First-principles data

r²SCAN+rVV10 gives Cs2Zr3O7 [P-1] a density of 4.83 g/cm³, an energy above competing phases of 43 meV/atom and a cohesive energy of 6.51 eV/atom.
HSE06 predicts that Na3ScBr6 [C2] has a calculated band gap of 4.69 eV.
PBEsol gives LiSc(CN2)2 [P2/m] a volume of 11.2 Å³ per atom.
r2SCAN gives BiIrTe [P213] an energy of formation of -0.29 eV per atom.
r2SCAN predicts that LiPt2Cu [R-3m] has a density of 13.98 g/cm³, an energy above competing phases of 47 meV/atom, a cohesive energy of 4.60 eV/atom and a states at Fermi level of 0.33 per eV per atom.
r2SCAN gives thorium monotelluride [P6_3/mmc] a density of 9.56 g/cm³, a cohesive energy of 5.34 eV/atom and a states at Fermi level of 0.633 per eV per atom. Measurements on ThTe (CsCl type, Pm-3m) find a density of 10.61 g/cm³ (X-ray density).
PBEsol gives Pt2InAs [P-6m2] a resistivity at 300 K of 18.7 μΩ cm.
r2SCAN predicts that Li2RuSi [R-3m] has a density of 4.55 g/cm³, a cohesive energy of 3.98 eV/atom and a states at Fermi level of 0.184 per eV per atom.
r²SCAN+rVV10 predicts that potassium thioantimonate [I-43m] has a density of 2.72 g/cm³, an energy above competing phases of 6 meV/atom and a cohesive energy of 3.31 eV/atom.
r²SCAN+rVV10 predicts that CsSrAsS4 [Pnma] has an energy of formation of -1.24 eV per atom.
AMSET in r²SCAN predicts that KLiO [Cmce] (temperature: 300, carriers: electrons, doping: 19) has a mobility of electrons at 300 K by AMSET of 21 cm²/(V s), a Seebeck coefficient with 10¹⁹ electrons per cm³ at 300 K by AMSET of -180 μV/K and a peak power factor with electrons at 300 K by AMSET of 2.5 μW/(cm K²).
HSE06 predicts that stibnite antimony(III) sulfide has a calculated band gap of 1.82 eV. Measurements on it find a band gap of 1.78 eV (direct).
r²SCAN with independent particles and HSE06's gap, at 589 nm gives Hg6(PF6)Te4F3 [R-3] a birefringence at 589 nm, if that lies below the direct gap of 0.014 and a refractive index at 589 nm, if that lies below the direct gap of 2.17.
HSE06 gives wurtzite-stannite Cu2CdSiS4 a calculated least direct gap of 2.33 eV, a density of 4.22 g/cm³ and an energy above competing phases of -31 meV/atom. In the lab, Cu2CdSiS4 (Pmn21) shows a band gap of 2.45 eV (orthorhombic) and a density of 4.27 g/cm³ (orthorhombic, X-ray density).
r2SCAN gives TaRe [Pm-3m] a volume of 16.2 Å³ per atom.
r²SCAN, from the optical spectrum gives CaNbPt [F-43m] a plasma energy of the free electrons of 2.40 eV.
r2SCAN predicts that Ca2ZrSi3O10 [P-1] has an energy of formation of -3.27 eV per atom.
r²SCAN with independent particles and HSE06's gap, at long wavelengths gives K5InB6O12 [C2] a long-wave birefringence by independent particles of 0.091 and a long-wave refractive index by independent particles of 1.64.
r2SCAN predicts that Ba2ScO3F [I4mm] (remark: without LO-TO splitting) has a top optical phonon of 500 cm⁻¹.
r2SCAN gives SrAuSiH [P3m1] a net moment of 0.00 μB per atom.
r2SCAN gives CsAc2CuSeS3 [Cmcm] a net moment of 0.00 μB per atom.
r2SCAN gives ScReSi [P-62m] a density of 9.09 g/cm³, an energy above competing phases of 55 meV/atom, a cohesive energy of 6.05 eV/atom and a states at Fermi level of 0.80 per eV per atom.
r²SCAN with independent particles and vdW-DF3-opt2's gap, where absorption reaches 1 per μm predicts that SrSnS2 [Pm] has a photon energy at which absorption reaches 1 per μm of 0.59 eV.
r2SCAN gives potassium uranate [I4/mmm] a volume of 17.8 Å³ per atom. Measurements on K2UO4 (I4/mmm) find a volume of 17.62 Å³/atom (diffraction).
r²SCAN+U gives Li2TlFeF6 [R-3] a largest atomic moment of 4.10 μB, a magnetisation of 0.00 T and a lead of parallel spins over the best other order of -1 meV per magnetic atom.
r²SCAN+rVV10 predicts that PtP2I2 [P2_1/c] has an energy of formation of -0.39 eV per atom.
r²SCAN, for the best-conducting or the mean polarisation predicts that MgPdSn [P6_3mc] (remark: above a zero of ε1 at 2.72 eV that is too damped to count) has an energy of the lowest plasmon for the best-conducting or the mean polarisation of 13.57 eV.
r2SCAN gives CsLaO2 [P6_3/mmc] (remark: without LO-TO splitting) a top optical phonon of 431 cm⁻¹.
PBEsol predicts that LiCu2P2 [I4/mmm] has a resistivity at 300 K of a square wire 8 nm wide of 26.7 μΩ cm.
HSE06 gives KAlAsH [P3m1] a calculated band gap of 2.98 eV.
r2SCAN predicts that BaLa2BeO5 [I4/mcm] has a density of 6.63 g/cm³, an energy above competing phases of 45 meV/atom and a cohesive energy of 6.43 eV/atom.
HSE06 predicts that rhenium sulfide selenide [P-1] has a calculated least direct gap of 1.64 eV. In experiments on ReSeS (alloy, P-1), the optical gap is 1.39 eV (exciton peak in optical absorption).